First-principles data

Within r2SCAN+rVV10, Ba<sub>5</sub>Bi<sub>3</sub>O (space group Pnma) is found to have an atomic volume of 40 A^3/atom. Within PBEsol, Sc2In2Se (space group R-3m) is found to have an atomic volume of 23 A^3/atom. CdS<sub>4</sub>SnTl<sub>2</sub> (space group I-42m) was studied in r2SCAN+rVV10, where its atomic volume equals 25 A^3/atom. Within r²SCAN, BiHg<sub>2</sub>La (space group P4/mmm) is found to have an atomic volume of 28 A^3/atom. Within r2SCAN+rVV10, Hf<sub>3</sub>Se<sub>2</sub> (space group I4/mmm) is found to have an atomic volume of 21 A^3/atom. BeK<sub>4</sub>P<sub>2</sub> (space group R-3m) was studied in r2SCAN+rVV10, where its atomic volume equals 32 A^3/atom. Experimentally, BeK4P2 (R-3m) has a volume of 32.36 Å³/atom (diffraction). Mg<sub>2</sub>P<sub>4</sub>SiSn (space group I-4) was studied in r2SCAN+rVV10, where its atomic volume equals 23 A^3/atom. AlAsSZn (space group P3m1) was studied in r2SCANh, where its atomic volume equals 21 A^3/atom. IrNa<sub>4</sub>O<sub>5</sub> (space group I4) was studied in r²SCAN, where its atomic volume equals 12 A^3/atom. As<sub>2</sub>RbRh<sub>2</sub> (space group I4/mmm) was studied in r²SCAN, where its atomic volume equals 23 A^3/atom. Mo<sub>2</sub>O<sub>8</sub>Zr (space group C2/m) was studied in r2SCAN+rVV10, where its atomic volume equals 14 A^3/atom. In the lab, Mo2O8Zr (C2/c) shows a volume of 13.00 Å³/atom (diffraction). CuGe<sub>4</sub>Ti<sub>2</sub> (space group Cmcm) was studied in r²SCAN, where its atomic volume equals 15 A^3/atom. Within r²SCAN, Ag<sub>2</sub>BeS<sub>4</sub>Sn (space group I-42m) is found to have an atomic volume of 21 A^3/atom. Within r2SCAN+rVV10, patronite S<sub>4</sub>V (space group C2/c) is found to have an atomic volume of 21 A^3/atom. As measured, it has a volume of 20.99 Å³/atom (diffraction). Within HSE06, AlSe4Cl4 (space group Pca21) is found to have an atomic volume of 32 A^3/atom. In experiments on it, the volume is 29.23 Å³/atom (diffraction). O<sub>7</sub>Sr<sub>2</sub>Ta<sub>2</sub> (space group Fd-3m) was studied in r²SCAN, where its atomic volume equals 14 A^3/atom. In the lab, O7Sr2Ta2 (Cmc21) shows a volume of 13.84 Å³/atom (diffraction).